First-principles data

revTPSS run on VMoN₂ (P3̄m1), +2.4% (0001) biaxial strain finished: calculated band gap = 0.00 eV
HSE06 run on Al2PSb (P-4m2), -2.4% uniaxial strain along [100] finished: calculated band gap = 1.00 eV
HSE06@PBE run on perovskite BaSnO₃ finished: calculated band gap = 2.01 eV; vs lab value: band gap = 2.95 eV (cubic perovskite, single crystal, optical transmission)
HSE06@PBE run on HfSiO₄ (P2₁/c) finished: calculated band gap = 5.03 eV; vs lab value: HfSiO4 (amorphous): band gap = 6.0 eV
HSE06 run on SnSiO4 (C2221) finished: calculated band gap = 4.75 eV
PBEsol run on HfSi₄C₅ (R3m) finished: calculated band gap = 1.00 eV
HSE06@PBE run on zinc-blende GaP (F4̄3m), -1.2% (001) biaxial strain finished: calculated band gap = 2.18 eV; vs lab value: unstrained GaP (F-43m): band gap = 2.27 eV
PBE+U run on SnSrTi₂O₆ (P4mm) finished: calculated band gap = 1.65 eV